[BEEF-vdW] chalcopyrite zinc silicon phosphide (I-42d, #122): G_iso = 54.5 GPa, effective isotropic Young modulus Y = 134 GPa, isotropic Poisson's ratio = 0.232, single-crystal elastic constant C11 = 134 GPa, single-crystal elastic constant C12 = 54.8 GPa, single-crystal elastic constant C13 = 60.2 GPa
[HSE06+D3] orthorhombic potassium cyanide (Pmmn, #59): G_iso = 6.16 GPa, effective isotropic Young modulus Y = 16.7 GPa, isotropic Poisson's ratio = 0.352
[MS2] alpha-MoSi2 (I4/mmm): G_iso = 192 GPa, effective isotropic Young modulus Y = 445 GPa, isotropic Poisson's ratio = 0.161, single-crystal elastic constant C11 = 417 GPa, single-crystal elastic constant C12 = 120 GPa, single-crystal elastic constant C13 = 91.5 GPa; vs experimental value: shear modulus = 164.8 GPa (tetragonal, about 95% dense, 5.991 g/cc), Young's modulus = 440 GPa (at room temperature), Poisson's ratio = 0.17 (ceramic), C11 = 417 GPa, C12 = 115 GPa (C11b, single crystal, 0 K values), C13 = 87.5 GPa (C11b, single crystal, 0 K values)
[optB88-vdW] Ni3Si (Pm-3m): G_iso = 96.9 GPa, effective isotropic Young modulus Y = 252 GPa, isotropic Poisson's ratio = 0.300, single-crystal elastic constant C11 = 304 GPa, single-crystal elastic constant C12 = 163 GPa, single-crystal elastic constant C13 = 163 GPa; vs experimental value: Young's modulus = 139.3 GPa
[r2SCAN+rVV10] tetragonal yttrium nickel borocarbide (I4/mmm, #139): G_iso = 82.9 GPa, effective isotropic Young modulus Y = 218 GPa, isotropic Poisson's ratio = 0.317, single-crystal elastic constant C11 = 306 GPa, single-crystal elastic constant C12 = 150 GPa, single-crystal elastic constant C13 = 147 GPa; vs experimental value: C11 = 284 GPa (single crystal, 300 K, ultrasonic time of flight), C12 = 143.9 GPa (77 K, ultrasonic phase method), C13 = 125 GPa (300 K, ultrasound)
[DFT (PBEsol)] matlockite-type BaClF (P4/nmm): G_iso = 20.6 GPa, effective isotropic Young modulus Y = 54.1 GPa, isotropic Poisson's ratio = 0.312, single-crystal elastic constant C11 = 77.7 GPa, single-crystal elastic constant C12 = 27.4 GPa, single-crystal elastic constant C13 = 38.2 GPa; vs experimental value: C11 = 71.9 GPa (sound velocities), C12 = 28.2 GPa (sound velocities), C13 = 31.9 GPa (sound velocities)
[BLYP] cobalt triphosphide skutterudite: G_iso = 108 GPa, effective isotropic Young modulus Y = 250 GPa, isotropic Poisson's ratio = 0.158, single-crystal elastic constant C11 = 274 GPa, single-crystal elastic constant C12 = 45.8 GPa, single-crystal elastic constant C13 = 45.8 GPa
[rev-vdW-DF2] cubic strontium fluoride: G_iso = 34.1 GPa, effective isotropic Young modulus Y = 88.1 GPa, isotropic Poisson's ratio = 0.292, single-crystal elastic constant C11 = 122 GPa, single-crystal elastic constant C12 = 44.8 GPa, single-crystal elastic constant C13 = 44.8 GPa; vs experimental value: shear modulus = 35 GPa (298 K, ultrasonic pulse superposition), Young's modulus = 89.91 GPa (single crystal), Poisson's ratio = 0.29 (cubic, 293 K, polycrystal average from single-crystal data), C11 = 123.5 GPa (fluorite, single crystal, 300 K, ultrasonic), C12 = 44 GPa (single crystal)
[BLYP] B2 TiNi (Pm-3m): G_iso = 21.8 GPa, effective isotropic Young modulus Y = 62.3 GPa, isotropic Poisson's ratio = 0.429, single-crystal elastic constant C11 = 159 GPa, single-crystal elastic constant C12 = 139 GPa, single-crystal elastic constant C13 = 139 GPa; vs experimental value: Young's modulus = 83 GPa (austenite, approximate), Poisson's ratio = 0.33 (austenite, typical value for wire), C11 = 180 GPa (B2), C12 = 150 GPa (B2); TiNi (phase not stated): shear modulus = 27 GPa (parent (austenite) phase)
[optB88-vdW] fcc gold: G_iso = 16.6 GPa, effective isotropic Young modulus Y = 47.9 GPa, isotropic Poisson's ratio = 0.444, single-crystal elastic constant C11 = 154 GPa, single-crystal elastic constant C12 = 136 GPa, single-crystal elastic constant C13 = 136 GPa; vs experimental value: shear modulus = 28 GPa (hard), Young's modulus = 80 GPa, Poisson's ratio = 0.42 (hard drawn), C11 = 189 GPa (fcc), C12 = 162 GPa (cubic, single crystal, 298 K, adiabatic)
[r2SCAN+rVV10] chalcopyrite copper indium diselenide: G_iso = 22.9 GPa, effective isotropic Young modulus Y = 61.4 GPa, isotropic Poisson's ratio = 0.341, single-crystal elastic constant C11 = 82.1 GPa, single-crystal elastic constant C12 = 55.5 GPa, single-crystal elastic constant C13 = 55.7 GPa; vs experimental value: shear modulus = 21.81 GPa (polycrystal, 295 K, from pulse-echo speeds of sound), Young's modulus = 68.8 GPa (chalcopyrite, ultrasound), Poisson's ratio = 0.35 (polycrystal, 295 K, from pulse-echo speeds of sound)
[HSEsol] inverse spinel cobalt ferrite (Imma, #74): G_iso = 76.2 GPa, effective isotropic Young modulus Y = 204 GPa, isotropic Poisson's ratio = 0.337; vs experimental value: CoFe2O4 (Fd-3m): Poisson's ratio = 0.307 (polycrystal, 95% dense, ultrasonic longitudinal and transverse speeds)
[DFT (PBE)] rock-salt tantalum carbide (Fm-3m, #225): G_iso = 220 GPa, effective isotropic Young modulus Y = 538 GPa, isotropic Poisson's ratio = 0.225, single-crystal elastic constant C11 = 726 GPa, single-crystal elastic constant C12 = 126 GPa, single-crystal elastic constant C13 = 126 GPa; vs experimental value: shear modulus = 220 GPa (B1, 300 K), Young's modulus = 550 GPa, Poisson's ratio = 0.25, C11 = 595 GPa (B1, single crystal, ultrasonics), C12 = 150 GPa (B1, single crystal, neutron data)
[revPBE] wolframite indium niobate: G_iso = 54.7 GPa, effective isotropic Young modulus Y = 146 GPa, isotropic Poisson's ratio = 0.339, single-crystal elastic constant C11 = 228 GPa, single-crystal elastic constant C12 = 118 GPa, single-crystal elastic constant C13 = 126 GPa
[revPBE+D3] wurtzite AlN (P63mc): G_iso = 120 GPa, effective isotropic Young modulus Y = 301 GPa, isotropic Poisson's ratio = 0.253, single-crystal elastic constant C11 = 383 GPa, single-crystal elastic constant C12 = 140 GPa, single-crystal elastic constant C13 = 108 GPa; vs experimental value: shear modulus = 131 GPa, Young's modulus = 330 GPa (substrate ceramic), Poisson's ratio = 0.25 (ceramic, hot-pressed), C11 = 410.5 GPa (single crystal, ultrasonic pulse-echo), C12 = 149 GPa (wurtzite, 298 K), C13 = 98.9 GPa (single crystal, ultrasonic pulse-echo)
[vdW-DF-cx] A15 trivanadium silicide (Pm-3n, #223): G_iso = 48.1 GPa, effective isotropic Young modulus Y = 134 GPa, isotropic Poisson's ratio = 0.393, single-crystal elastic constant C11 = 246 GPa, single-crystal elastic constant C12 = 191 GPa, single-crystal elastic constant C13 = 191 GPa; vs experimental value: Young's modulus = 213 GPa (ultrasonic), Poisson's ratio = 0.298, C11 = 287.3 GPa (A15, single crystal, 298 K), C12 = 151 GPa (single crystal, 77 K, ultrasonic)
[r2SCAN0] hausmannite (manganese(II,III) oxide): G_iso = 56.0 GPa, effective isotropic Young modulus Y = 150 GPa, isotropic Poisson's ratio = 0.339, single-crystal elastic constant C11 = 304 GPa, single-crystal elastic constant C12 = 87.1 GPa, single-crystal elastic constant C13 = 115 GPa
[AM05] cubic Laves phase LaAl2 (Fd-3m): G_iso = 49.8 GPa, effective isotropic Young modulus Y = 122 GPa, isotropic Poisson's ratio = 0.221, single-crystal elastic constant C11 = 151 GPa, single-crystal elastic constant C12 = 33.8 GPa, single-crystal elastic constant C13 = 33.8 GPa; vs experimental value: C11 = 144 GPa
[HSE06 hybrid DFT] braunite Mn7SiO12: G_iso = 76.3 GPa, effective isotropic Young modulus Y = 202 GPa, isotropic Poisson's ratio = 0.323, single-crystal elastic constant C11 = 286 GPa, single-crystal elastic constant C12 = 134 GPa, single-crystal elastic constant C13 = 138 GPa
[rev-vdW-DF2] geversite (platinum diantimonide): G_iso = 57.3 GPa, effective isotropic Young modulus Y = 146 GPa, isotropic Poisson's ratio = 0.275, single-crystal elastic constant C11 = 217 GPa, single-crystal elastic constant C12 = 54.1 GPa, single-crystal elastic constant C13 = 54.1 GPa; vs experimental value: C11 = 260 GPa (pyrite, single crystal, 298 K, ultrasonic pulse-echo), C12 = 68 GPa (pyrite, single crystal, 298 K, ultrasonic pulse-echo)
[optB86b-vdW] cubic lithium fluoride (Fm-3m, #225): G_iso = 53.2 GPa, effective isotropic Young modulus Y = 128 GPa, isotropic Poisson's ratio = 0.198, single-crystal elastic constant C11 = 126 GPa, single-crystal elastic constant C12 = 42.6 GPa, single-crystal elastic constant C13 = 42.6 GPa; vs experimental value: shear modulus = 48.9 GPa (298 K, Hill average of single-crystal elastic constants, ultrasonic), Young's modulus = 116 GPa (cubic, polycrystal, 293 K), Poisson's ratio = 0.216 (isotropic average of measured elastic constants), C11 = 112 GPa (cubic, single crystal, 298 K), C12 = 42 GPa (cubic, single crystal, 298 K)
[r2SCAN+D4] tetragonal cadmium silicon phosphide (I-42d, #122): G_iso = 42.7 GPa, effective isotropic Young modulus Y = 110 GPa, isotropic Poisson's ratio = 0.286, single-crystal elastic constant C11 = 130 GPa, single-crystal elastic constant C12 = 61.1 GPa, single-crystal elastic constant C13 = 69.2 GPa
[vdW-DF2] brucite (magnesium hydroxide): G_iso = 32.4 GPa, effective isotropic Young modulus Y = 77.9 GPa, isotropic Poisson's ratio = 0.200, single-crystal elastic constant C11 = 148 GPa, single-crystal elastic constant C12 = 42.0 GPa, single-crystal elastic constant C13 = 10.6 GPa; vs experimental value: shear modulus = 33.4 GPa (Brillouin elastic constants), C11 = 156.7 GPa (brucite, trigonal, single crystal, 300 K, Brillouin scattering), C12 = 44.4 GPa (brucite (CdI2-type, trigonal), single crystal, 300 K, Brillouin spectroscopy), C13 = 12 GPa (brucite, trigonal, single crystal, 300 K, Brillouin scattering)
[LAK] skutterudite cobalt triarsenide: G_iso = 91.7 GPa, effective isotropic Young modulus Y = 212 GPa, isotropic Poisson's ratio = 0.155, single-crystal elastic constant C11 = 235 GPa, single-crystal elastic constant C12 = 35.9 GPa, single-crystal elastic constant C13 = 35.9 GPa
[RPBE] orthorhombic barium manganese fluoride (Cmc21, #36): G_iso = 17.3 GPa, effective isotropic Young modulus Y = 46.2 GPa, isotropic Poisson's ratio = 0.333, single-crystal elastic constant C11 = 97.5 GPa, single-crystal elastic constant C12 = 29.5 GPa, single-crystal elastic constant C13 = 46.8 GPa
[rev-vdW-DF2] rock-salt ZrC (Fm-3m): G_iso = 167 GPa, effective isotropic Young modulus Y = 403 GPa, isotropic Poisson's ratio = 0.207, single-crystal elastic constant C11 = 484 GPa, single-crystal elastic constant C12 = 102 GPa, single-crystal elastic constant C13 = 102 GPa; vs experimental value: shear modulus = 170 GPa (cubic, 293 K, polycrystal average from single-crystal data), Young's modulus = 390 GPa (293 K), Poisson's ratio = 0.196, C11 = 472 GPa (cubic, single crystal, 298 K), C12 = 100 GPa (rock salt (B1))
[r2SCAN+D4] elpasolite cesium silver bismuth bromide: G_iso = 10.2 GPa, effective isotropic Young modulus Y = 27.0 GPa, isotropic Poisson's ratio = 0.326, single-crystal elastic constant C11 = 44.6 GPa, single-crystal elastic constant C12 = 16.6 GPa, single-crystal elastic constant C13 = 16.6 GPa; vs experimental value: Young's modulus = 22.6 GPa, C11 = 44.52 GPa (single crystal, inelastic X-ray scattering), C12 = 17.6 GPa (by inelastic x-ray scattering, on a single crystal)
[LAK] gamma'-MoC (P63/mmc): G_iso = 134 GPa, effective isotropic Young modulus Y = 354 GPa, isotropic Poisson's ratio = 0.322, single-crystal elastic constant C11 = 522 GPa, single-crystal elastic constant C12 = 157 GPa, single-crystal elastic constant C13 = 289 GPa; vs experimental value: MoC (hexagonal): Poisson's ratio = 0.204
[AM05] EuO (Fm-3m): G_iso = 70.0 GPa, effective isotropic Young modulus Y = 173 GPa, isotropic Poisson's ratio = 0.234, single-crystal elastic constant C11 = 229 GPa, single-crystal elastic constant C12 = 47.7 GPa, single-crystal elastic constant C13 = 47.7 GPa; vs experimental value: C11 = 192 GPa (single crystal, 78 K, ultrasonic velocities), C12 = 42 GPa (ultrasonic velocity)
[r2SCAN+D4] Ca(OH)2 (P-3m1): G_iso = 24.2 GPa, effective isotropic Young modulus Y = 60.6 GPa, isotropic Poisson's ratio = 0.252, single-crystal elastic constant C11 = 112 GPa, single-crystal elastic constant C12 = 35.9 GPa, single-crystal elastic constant C13 = 14.2 GPa; vs experimental value: shear modulus = 20.9 GPa (single crystal, Brillouin scattering), Young's modulus = 51.4 GPa (single crystal, Brillouin scattering), Poisson's ratio = 0.23 (single crystal, Brillouin scattering), C11 = 102 GPa (single crystal, Brillouin scattering), C12 = 32.1 GPa (single crystal, Brillouin scattering), C13 = 8.9 GPa (single crystal, Brillouin scattering)
[AM05] blue gold (AuIn2): G_iso = 21.9 GPa, effective isotropic Young modulus Y = 59.2 GPa, isotropic Poisson's ratio = 0.350, single-crystal elastic constant C11 = 90.4 GPa, single-crystal elastic constant C12 = 53.3 GPa, single-crystal elastic constant C13 = 53.3 GPa
[OFR2] zinc-blende AlP (F-43m): G_iso = 48.6 GPa, effective isotropic Young modulus Y = 123 GPa, isotropic Poisson's ratio = 0.265, single-crystal elastic constant C11 = 131 GPa, single-crystal elastic constant C12 = 65.2 GPa, single-crystal elastic constant C13 = 65.2 GPa